Computed values

| Crystal | Symmetry | Case | Theory | Volume [A^3/atom] | measured |
|---|---|---|---|---|---|
| C$_{10}$H$_{12}$N$_2$O$_4$ | No. 2 | - | rVV10 | 8.6 | volume 9.23 Å³/atom (294 K, diffraction) |
| TaWSSe3 | P-3m1 | - | rVV10 | 21.4 | - |
| Ru | Fm-3m | - | EAM (force field) | 14.3 | Ru (P63/mmc): volume 13.57 Å³/atom (diffraction) |
| 3R-silver aluminate | - | -0.75% uniaxial strain along [11-20] | SevenNet-l3i5 (machine-learned potential) | 11.4 | unstrained AgAlO2 (P63/mmc): volume 11.09 Å³/atom (diffraction) |